Simulation summary

| formula | symmetry | case | functional | remark | result | experiment |
|---|---|---|---|---|---|---|
| 6H-SiC | - | - | DFT (LDA) | - | volume 10.2 A^3/atom | volume = 10.36 Å³/atom (6-layer polytype, diffraction) |
| rhombohedral BaNiSe2 | R-3m, no. 166 | +1% equibiaxial strain in (0001) | optB88-vdW | - | total magnetic moment per atom 0.00 μB/atom | - |
| SnCd2Se2Te | P3m1 | - | rev-vdW-DF2 | - | formation energy from the elements -0.42 eV/atom | - |
| NaLiGe4O6 | P-3m1 | - | DFT (r2SCAN) | doubtful | density of states within about 0.4 eV of the Fermi energy 0.314 states/eV per atom | - |
| cubic VO2 | Fm-3m, no. 225 | - | TPSS | - | density of states within about 0.2 eV of the Fermi energy 0.599 states/eV per atom; average vF 1.546 10⁵ m/s; spin polarization around the Fermi energy 100 %; largest local magnetic moment (spin contribution) 1.095 Bohr magnetons | - |
| cubic Cu2O | Pn-3m, no. 224 | - | vdW-DF-cx | without LO-TO splitting | top zone-centre optical mode 648 cm⁻¹ | highest zone-centre phonon = 605 cm⁻¹ (cuprite, single crystal, infrared reflectance with Kramers-Kronig transformation) |
| orthorhombic TiSi | Cmmm, no. 65 | - | DFT-PBE | without LO-TO splitting | top zone-centre optical mode 353 cm⁻¹ | - |
| tetragonal NaLaHf2O6 | I-42m, no. 121 | - | LAK | - | calculated energy gap 4.88 eV | - |
| Zintl phase NaTl | - | - | PBE+D3(BJ) | without LO-TO splitting | top zone-centre optical mode 160 cm⁻¹ | - |
| tetragonal Ta2SnTiO8 | I-42m, no. 121 | - | r2SCAN+rVV10 | - | volume 11.4 A^3/atom | - |
| trigonal AuPd2 | P-3m1, no. 164 | - | DFT (LDA) | - | D(EF) 1.532 states/eV per atom; average vF 2.861 10⁵ m/s | - |
| monoclinic Ti2PtNiSi4 | Pm, no. 6 | +1% equibiaxial strain in (010) | DFT-PBE | - | volume 14.6 A^3/atom | - |